{"formula": "NiMnSe2", "sg": "R3m", "xc": "DFT (r2SCAN)", "maximum local magnetic moment [μ_B]": 4.24, "μ_0M_s [T]": 0.48, "ferromagnetic stabilization energy relative to the lowest competing magnetic order [meV per magnetic atom]": 47}
{"formula": "Zn3AsI3", "sg": "Pm", "xc": "r2SCAN+rVV10", "E_f [eV/atom]": -0.52}
{"formula": "Ba5Ru2O9Br2", "sg": "P63/mmc", "xc": "r2SCAN+rVV10", "incompressibility [GPa]": 44}
{"formula": "scandium aluminate perovskite", "xc": "hybrid DFT (HSE06)", "E_f [eV/atom]": -3.42}
{"formula": "Cs2NaLaAs2", "sg": "Ibam", "xc": "r2SCAN with spin-orbit coupling", "VB-edge spin splitting Δv from r2SCAN [meV]": 0.000, "valence-band-edge Rashba constant calculated with r²SCAN [eV Å]": 0.00, "r2SCAN spin splitting at the conduction band minimum [meV]": 0.000, "CBM Rashba splitting parameter calculated with r²SCAN [eV Å]": 0.00, "valley splitting Δv of the valence band edge at the r²SCAN level [meV]": 0.000}
{"formula": "PrAg4Zn", "sg": "P63mc", "xc": "DFT (r2SCAN)", "mean atomic volume [Å³/atom]": 19.5}
{"formula": "bismuth dioxide", "sg": "C2/c", "experiment": "band gap = 2.0 eV (powder)", "xc": "G₀W₀@HSE06", "smallest direct quasiparticle gap from G0W0 on top of HSE06 [eV]": 2.97, "minimum direct gap minus fundamental gap (G0W0 on HSE06) [eV]": 0.12}
{"formula": "CsNaSnTe2", "sg": "I-4m2", "xc": "DFT (r2SCAN)", "E_f [eV/atom]": -0.79}